DFT results

| Compound | Symmetry | Case | Theory | Remark | Result | experiment |
|---|---|---|---|---|---|---|
| (001) tetragonal SrCo$_{4}$Ge$_{6}$ surface | I-42m | 4.3 Å thick film | PBEsol | - | density of states within about 0.2 eV of the Fermi level 1.057 states/eV per atom | - |
| (11-20) hexagonal MgTi$_{5}$ surface | P-6m2 | 4.4 Å thick film | r2SCAN | - | density of states within about 0.2 eV of the Fermi level 1.394 states/eV per atom | - |
| orthorhombic TiTaW$_{2}$ | Imm2 | - | WC | - | density of states within about 0.2 eV of the Fermi level 0.921 states/eV per atom; mean Fermi velocity 4.164 10⁵ m/s | - |
| TiPt$_{2}$ | - | slab cut parallel to the (010) plane, ≈8 Å thick, Pt → Ag substitution at the outermost Pt sites | v2-sregTM | - | density of states within about 0.2 eV of the Fermi level 0.790 states/eV per atom; spin polarisation near the Fermi level 9.43 %; largest spin moment on one atom 0.712 μB | - |
| Sc2Zn2Sn | - | (100) film, about 10 Å thick (on the ordered crystal's own axes), with Hf for the outermost Sc | r2SCAN | - | density of states within about 0.2 eV of the Fermi level 0.741 states/eV per atom | - |
| Heusler NbCo2Al | Fm-3m | - | SOGGA | - | density of states within about 0.2 eV of the Fermi level 0.353 states/eV per atom; mean Fermi velocity 3.067 10⁵ m/s; spin polarisation near the Fermi level 50.84 %; largest spin moment on one atom 1.003 μB | ordered moment 0.67 μB (for Co) |
| CaPtGa$_{2}$ | - | slab cut parallel to the (010) plane, ≈10-Å-thick layer | r2SCAN | - | density of states within about 0.2 eV of the Fermi level 0.429 states/eV per atom | - |
| (10-10) rhombohedral ScPd$_{4}$Ga$_{2}$Al surface | R-3m | 3.8 Å thick film | HSE12 | - | density of states within about 0.2 eV of the Fermi level 0.317 states/eV per atom | - |
| Ru2PtCuAl2 | P4/mmm | (110) surface, 6.4 Å film | r2SCAN | - | density of states within about 0.2 eV of the Fermi level 1.024 states/eV per atom | - |
| YCoSi | P4/nmm | (100) surface, 5.9 Å film | LDA | - | density of states within about 0.2 eV of the Fermi level 0.940 states/eV per atom | - |
| Pt2GeSi | Pmma | (100) surface, 9.8 Å film | PBEsol | - | density of states within about 0.2 eV of the Fermi level 0.189 states/eV per atom | - |
| (100) tetragonal Au$_{4}$InSnSb$_{2}$ surface | I4/mmm | 14.1 Å thick film | optB88-vdW | doubtful | density of states within about 0.2 eV of the Fermi level 0.486 states/eV per atom | - |
| (100) orthorhombic V$_{5}$Ir surface | Cmmm | 4.3 Å thick film | PBEsol | - | density of states within about 0.2 eV of the Fermi level 1.421 states/eV per atom | - |
| cubic CaMgAgGa | F-43m | - | r2SCAN+SOC | - | density of states within about 0.2 eV of the Fermi level 0.444 states/eV per atom; mean Fermi velocity 7.554 10⁵ m/s | - |
| hexagonal LaHfAu$_{2}$Ga$_{2}$ | P-6m2 | - | r2SCAN | - | density of states within about 0.2 eV of the Fermi level 0.672 states/eV per atom | - |
| (11-20) NiAs-type ScTe surface | - | 14.1 Å thick film | HSE06 | - | density of states within about 0.2 eV of the Fermi level 0.508 states/eV per atom | - |
| Hf2TaSSe5 | Cm | sheet, 1 layer | r2SCAN+D3(BJ) | - | density of states within about 0.2 eV of the Fermi level 0.315 states/eV per atom | - |
| (010) monoclinic Pt$_{3}$Pd$_{2}$Ga surface | C2/m | 12.5 Å thick film | HSE06 | - | density of states within about 0.2 eV of the Fermi level 0.718 states/eV per atom | - |
| SrMgZn | P4/nmm | - | PBEsol | - | density of states within about 0.2 eV of the Fermi level 0.683 states/eV per atom; shear modulus (Hill average) 16.00 GPa; Young's modulus (Hill average) 40.91 GPa; elastic constant C11 46.55 GPa; elastic constant C12 22.76 GPa; elastic constant C13 24.45 GPa | - |
| Rh2In3 | - | (0001) film, about 11 Å thick, with Ga for the outermost In | SCAN+rVV10 | - | density of states within about 0.2 eV of the Fermi level 0.484 states/eV per atom | - |
| monoclinic Zr$_{2}$VS$_{4}$Te$_{2}$ | Cm | two-dimensional structure, number of layers: 1 | r2SCAN | - | density of states within about 0.2 eV of the Fermi level 0.311 states/eV per atom; spin polarisation near the Fermi level 65.03 %; largest spin moment on one atom 1.510 μB | - |
| (110) tetragonal Au$_{3}$Ag$_{2}$ surface | I4/mmm | 4.0 Å thick film | HSE06 | - | density of states within about 0.2 eV of the Fermi level 0.196 states/eV per atom | - |
| orthorhombic Y$_{2}$PdAuAl$_{4}$ | Amm2 | - | r2SCAN-L | - | density of states within about 0.2 eV of the Fermi level 0.260 states/eV per atom | - |
| tetragonal VPd$_{7}$ | I4/mmm | - | HSEsol | - | density of states within about 0.2 eV of the Fermi level 0.469 states/eV per atom | - |